DFT results

Calculations on Ba2 Hf1 O6 Pb1 (P4/mmm) (ε_biax = +1.5% in the (001) plane, all other strains zero) with SCAN yield a calculated direct band gap of 0.894 eV.

Calculations on 2H-SiGe (at a pressure of 2 GPa) with HSE06@PBE yield a calculated direct band gap of 1.149 eV.

With SCAN, we obtain for titanium dioxide (TiO2) (Pnma) (ε_biax = +4.5% in the (010) plane, all other strains zero) (remark: doubtful: the cells may differ in a second way, such as a distortion that only some of them made, so their differences needn't come from the stated change) a calculated direct band gap of 3.106 eV. In the lab, unstrained TiO2 (anatase, I41/amd) shows a smallest direct gap of 3.98 eV (experiment quoted from earlier work).

With GW (G0W0 from PBE), we obtain for scandium tantalate (ScTaO4) (Cmmm) a calculated direct band gap of 4.053 eV.

Calculations on nitratine (NaNO3) (R-3c) (-3% biaxial strain in the (0001) plane) with PBE+D3 yield a calculated direct band gap of 3.152 eV.

With WC, we obtain for Cd2 Mg1 Te3 (P3m1) (biaxially strained by -1% in the (0001) plane) a calculated direct band gap of 1.029 eV.

With DFT-r2SCAN, we obtain for CdHg5S6 (P1) a calculated direct band gap of 1.632 eV.

Calculations on an ultrathin sheet of Mo1 O6 Te1 (isotropic in-plane strain of +3%) with DFT-PBEsol (remark: doubtful: the gap is so narrow that the bands may be crossed or inverted) yield a calculated direct band gap of 0.256 eV.

Calculations on pyrargyrite silver thioantimonite (ε_biax = -2.4% in the (0001) plane, all other strains zero) with HSE06@PBE yield a calculated direct band gap of 1.489 eV.

Calculations on WMoS2Se2 (P-6m2) with GFN1-xTB (tight binding) (remark: doubtful: it relaxed to a cell whose proportions differ from the given one's by over 8%) yield a calculated direct band gap of 0.521 eV. When WMoS2Se2 (alloy, P63/mmc) is measured, the optical gap is 1.74 eV (nanostructure, UV-Vis absorbance).

Calculations on Cd1 Te2 Zn1 (P-4m2) (biaxially strained by +1.2% in the (110) plane) with PBE+D3(BJ) yield a calculated direct band gap of 0.791 eV.

Calculations on GeSi2N4 (P21/m) with GLLB-SC yield a calculated direct band gap of 5.864 eV.

With DFT-HSE06, we obtain for Mg3 S1 Se1 Te1 (P3m1) a calculated direct band gap of 2.295 eV.

With PBEsol0, we obtain for Ga5 N6 Sc1 (R3) a calculated direct band gap of 4.112 eV.

With DFT-PBEsol, we obtain for HfO2 (Pca21) a calculated direct band gap of 4.559 eV. Measurements on HfO2 (monoclinic, P21/c) find a smallest direct gap of 5.61 eV (powder, 300 K, diffuse reflectance).

With PBEsol+D3(BJ), we obtain for Au2 Cs1 Rb1 (P4/mmm) a calculated direct band gap of 1.670 eV.

Calculations on PaOBr3 (C2/m) (+2.4% shear strain between [100] and [010]) with r2SCAN+D3(BJ) yield a calculated direct band gap of 2.067 eV.

With DFT-HSE06, we obtain for S4 Se4 Sn3 Ti1 (Cm) (-1.5% uniaxial strain parallel to [100]) a calculated direct band gap of 0.785 eV.

Calculations on Cd1 Mg3 S6 Zn2 (P3m1) (lattice fixed to that of Mg3CdZn2Se6) with HSE06@PBE yield a calculated direct band gap of 2.408 eV.

Calculations on CSn2N4 (Pm) with DFT-HSE06 yield a calculated direct band gap of 1.007 eV.

Calculations on Al5 In1 Sb6 (P31m) with HSE06@PBE yield a calculated direct band gap of 1.498 eV.

With DFT-HSE06, we obtain for Mo1 Te4 W1 (P-6m2) (at a pressure of 2 GPa) a calculated direct band gap of 1.430 eV.

Calculations on Ge2 O8 Si1 Sn1 (Imm2) (at a pressure of 8 GPa) with HSE06@PBE yield a calculated direct band gap of 4.123 eV.

Calculations on K2Au4CdS4 (Ibam) (+0.5% biaxial strain in the (010) plane) with DFT-PBE yield a calculated direct band gap of 2.112 eV.

Calculations on bismuth tantalate (BiTaO4) (Cmmm) with GW (G0W0 from PBE) yield a calculated direct band gap of 2.873 eV. When BiTaO4 (P-1) is measured, the band gap is 3.06 eV (powder, UV-vis diffuse reflectance).

Calculations on indium oxide (In2O3) (R-3) with DFT (LDA) yield a calculated direct band gap of 1.288 eV. In experiments on In2O3 (cubic, Ia-3), the band gap is 2.8 eV.

With HSE06@PBE, we obtain for molybdenum trioxide (MoO3) (Pna2_1) (applied [001]–[010] shear of +0.75%) a calculated direct band gap of 3.237 eV. Experimentally, MoO3 (orthorhombic alpha-MoO3, Pnma) has a smallest direct gap of 3.2 eV (nanostructure, diffuse reflectance spectroscopy).

Calculations on Si7 Sn1 (Cm) (lattice fixed to that of SnGe7) with DFT-PBEsol yield a calculated direct band gap of 0.157 eV.

With WC, we obtain for zinc-blende AlP (F-43m) a calculated direct band gap of 3.305 eV. Experiment gives it a smallest direct gap of 3.62 eV (zincblende, 298 K).

Calculations on Ga1 In1 Se2 (P-6m2) with DFT-HSE06 yield a calculated direct band gap of 1.290 eV.

Calculations on WZ gallium arsenide with GW (G0W0 from PBE) yield a calculated direct band gap of 0.573 eV. In the lab, GaAs (F-43m) shows a band gap of 1.42 eV (300 K, bulk).

Calculations on As2 Fe1 Pd1 Se2 (P2_1) (at a pressure of 7.5 GPa) with PBE0 yield a calculated direct band gap of 2.058 eV.